Calculated properties

PET-OMAD-S (machine-learned potential) run on ZrTaNb2N4 in P-6m2 finished: volume = 10.7 Å³ per atom
PET-OMat-S+D3(BJ) (machine-learned potential) run on BeWO4 in No. 216 finished: volume = 20.5 Å³ per atom
PET-OMAD-S (machine-learned potential) run on 3R delafossite YCuO2 finished: volume = 15.0 Å³ per atom
PET-OMAD-S (machine-learned potential) run on AlBP2 in P-4m2 finished: volume = 15.7 Å³ per atom
DFT (PBE) run on rutile IrO2, external pressure of 6 GPa finished: volume = 10.7 Å³ per atom; vs measured: IrO2 (P42/mnm) at ambient pressure: volume = 10.68 Å³/atom (diffraction)
DFT (PBEsol) run on ScC2 in No. 191 finished: volume = 8.2 Å³ per atom
PBE+D3(BJ) run on moissanite-6H (SiC), uniaxially strained by -1.5% along [0001] finished: volume = 10.2 Å³ per atom; vs measured: unstrained SiC (6-layer polytype, P63mc): volume = 10.36 Å³/atom (diffraction)
RPBE run on B1 TiC finished: volume = 10.4 Å³ per atom; vs measured: volume = 10.13 Å³/atom (diffraction)
DFT (PBEsol) run on rock-salt SrS, biaxially strained by +1.2% in the (001) plane finished: volume = 27.1 Å³ per atom; vs measured: unstrained SrS (Fm-3m): volume = 27.26 Å³/atom (diffraction)
DFT (PBEsol) run on rock-salt CaSe in No. 225 finished: volume = 25.2 Å³ per atom
DFT (PBEsol) run on Li3As in No. 194, uniaxially strained by +1% along [0001] finished: volume = 16.1 Å³ per atom; vs measured: unstrained Li3As (P63/mmc): volume = 16.27 Å³/atom (diffraction)
DFT (PBEsol) run on fluorite-type PtAl2 in Fm-3m, at 4.5 GPa finished: volume = 16.6 Å³ per atom; vs measured: PtAl2 (Fm-3m) at ambient pressure: volume = 17.20 Å³/atom (diffraction)
DFT (PBEsol) run on CaPd5 in No. 191 finished: volume = 17.5 Å³ per atom; vs measured: volume = 16.15 Å³/atom (diffraction)
CHGNet 0.3.0 (machine-learned potential) run on zinc-blende ZnO, external pressure of 12 GPa finished: volume = 11.5 Å³ per atom; vs measured: ZnO (P63mc) at ambient pressure: volume = 11.80 Å³/atom (diffraction)
DFT (r2SCAN) run on Sr5Pb3 in I4/mmm finished: volume = 36.6 Å³ per atom
DFT (PBEsol) run on chalcopyrite AgAlSe2 in No. 122 finished: volume = 24.1 Å³ per atom; vs measured: volume = 23.83 Å³/atom (diffraction)
DFT (PBEsol) run on RbO3I in No. 160 finished: volume = 17.9 Å³ per atom; vs measured: RbO3I (Pm-3m): volume = 18.47 Å³/atom (diffraction)
DFT (PBEsol) run on NaLi2Bi in No. 225 finished: volume = 20.7 Å³ per atom
DFT (PBEsol) run on MgZnSe2 in No. 166, biaxially strained by +2% in the (0001) plane finished: volume = 19.8 Å³ per atom
DFT (r2SCAN) run on SrMg2N2 in No. 164, biaxially strained by -0.8% in the (0001) plane finished: volume = 14.2 Å³ per atom
r2SCAN+SOC run on Ti2CuAl in P3m1 finished: volume = 15.4 Å³ per atom
AM05 run on Ta2NbN3 in No. 155 finished: volume = 10.6 Å³ per atom
DFT (r2SCAN) run on γ-TiAl in No. 123, biaxially strained by +3% in the (001) plane finished: volume = 16.5 Å³ per atom
DFT (PBEsol) run on cubic BAs in No. 216, biaxially strained by -2.4% in the (111) plane finished: volume = 13.0 Å³ per atom; vs measured: unstrained BAs (F-43m): volume = 13.63 Å³/atom (diffraction)